We ran the learned potential PET-MAD, at its own relaxed structure and not DFT's on Rb2Lu9Se9 (I4/mmm, no. 139) and found that its MLIP-optimized volume is 26.54 Å^3/atom, its formation energy E_f from a purely MLIP-based relaxation is -1.601 eV per atom and its energy above hull (E_hull) from relaxation with only a machine learning interatomic potential is 110 meV per atom.
In experiments on MoO3 (orthorhombic, Pnma), the density is 4.6 g/cm³ and the cohesive energy is 2136 kJ/mol (atomization energy at 0 K). We ran r2SCAN+rVV10 on molybdic anhydride (Cm, no. 8) and found that its D_calc is 4.30 g cm⁻³, its signed distance to the hull of all other phases (positive above) is 66 meV per atom, its cohesive energy is 5.67 eV per atom and its D(EF) is 0.04 per eV per atom.
When RbTlSr2F6 (Fm-3m) is calculated with r2SCAN0, the mean atomic volume is 21 Å^3/atom.
We ran r²SCAN on Ti2ReRu3Ge2 (Pn-3m, no. 224) and found that its E_form is -0.6 eV per atom.
When Rb3CrCl5 (C2/c, no. 15) is calculated with r2SCAN+U, the D_calc is 2.95 g cm⁻³ and the signed distance to the hull of all other phases (positive above) is 57 meV per atom.
When GdAgTl (P63/mmc, no. 194) is calculated with GGA-PBE, the E_form is -0.3 eV per atom.
We ran r2SCANh on SbB2O4F (Pmn21, no. 31) and found that its E_form is -2.3 eV per atom.
When NiCl2 (R-3m) is measured, the formation enthalpy is -73 kcal/mol (298 K). We ran r2SCAN+U+rVV10 on nickelous chloride (Imm2, no. 44) and found that its E_form is -0.9 eV per atom.
When GdZn2 (Imma, no. 74) is calculated with r2SCAN+rVV10, the calculated band gap Eg is 0.0 eV.
When AgAu2I3 (Cmc21, no. 36) is calculated with r2SCAN+rVV10, the D_calc is 7.47 g cm⁻³, the signed distance to the hull of all other phases (positive above) is 58 meV per atom and the cohesive energy is 2.59 eV per atom.
When Na2Mg(CO3)2 (R-3, no. 148) is calculated with HSE, the calculated minimum direct band gap is 6.69 eV.
We ran PBEsol with Hubbard-I f levels on NdIrP (I41md) and found that its calculated Eg in the Hubbard-I limit (zero or 4f-level-limited) is 0.0 eV.
When Cs2Ag3ZrF12 (R-3m) is calculated with r²SCAN, the calculated band gap Eg is 0.6 eV.
When KLaMgMoO6 (P21/m, no. 11) is calculated with r²SCAN, the mean atomic volume is 12 Å^3/atom.
When Mn3O4 (I41/amd) is measured, the volume is 11.22 Å³/atom (diffraction). We ran r2SCAN+U on Mn3O4 (Cmcm) and found that its mean atomic volume is 10 Å^3/atom.
When Cr2TeS2 (P-1, no. 2) is calculated with r²SCAN, the D_calc is 4.83 g cm⁻³, the signed distance to the hull of all other phases (positive above) is 59 meV per atom, the cohesive energy is 3.82 eV per atom and the D(EF) is 0.09 per eV per atom.
We ran r²SCAN on Cu3PSeS3 (Pmn21, no. 31) and found that its high-frequency dielectric constant ε∞ (r2SCAN) is 8.81.
We ran r2SCAN+rVV10 on CaYbAs (I4/mmm, no. 139) and found that its calculated band gap Eg is 0.0 eV.
We ran HSE on NaFeIr2O8 (P2/c) and found that its mean atomic volume is 12 Å^3/atom.
When Ag2PdBr6 (Pnnm, no. 58) is calculated with HSEsol, the calculated band gap Eg is 1.1 eV.
When Ce2O3 (P-3m1) is measured, the density is 6.86 g/cm³ (trigonal). We ran r²SCAN on A-type dicerium trioxide and found that its D_calc is 6.93 g cm⁻³, its signed distance to the hull of all other phases (positive above) is 25 meV per atom and its cohesive energy is 6.92 eV per atom.
We ran GGA-PBE on Ba2SmWO6 (Fm-3m) and found that its E_form is -2.8 eV per atom.
When CsRu2NbTe6 (P-1, no. 2) is calculated with a learned potential, which relaxed it where DFT didn't, the MLIP-optimized volume is 32.06 Å^3/atom, the formation energy E_f from a purely MLIP-based relaxation is -0.542 eV per atom and the energy above hull (E_hull) from relaxation with only a machine learning interatomic potential is 72 meV per atom.
We ran r2SCAN+rVV10 on CoMoCl5 (P4/n, no. 85) and found that its D_calc is 3.54 g cm⁻³, its signed distance to the hull of all other phases (positive above) is 81 meV per atom and its cohesive energy is 3.61 eV per atom.
When Cs7Co2O6(O2)2 (Fmmm) is calculated with r2SCAN+U, the E_form is -1.3 eV per atom.
We ran GGA-PBE on NaAuO (I4/mmm, no. 139) and found that its E_form is -0.8 eV per atom.
When V5IrSi2 (P-4m2, no. 115) is calculated with r²SCAN, the mean atomic volume is 13 Å^3/atom.
We ran HSE on Sr2ZnO2Br2 (I4/mmm) and found that its calculated band gap Eg is 3.2 eV.
When LiHoO2 (I41/amd, no. 141) is calculated with r²SCAN, the D_calc is 6.76 g cm⁻³ and the signed distance to the hull of all other phases (positive above) is 23 meV per atom.
We ran r²SCAN on YCuAl2 (R-3m, no. 166) and found that its modulus of rigidity is 61 GPa and its modulus of elasticity is 151 GPa.
We ran GGA-PBE on CrV2O3 (P4/mmm, no. 123) and found that its E_form is -1.8 eV per atom.
We ran r²SCAN on defect chalcopyrite ZnGa2Se4 (I-4) and found that its mean atomic volume is 24 Å^3/atom.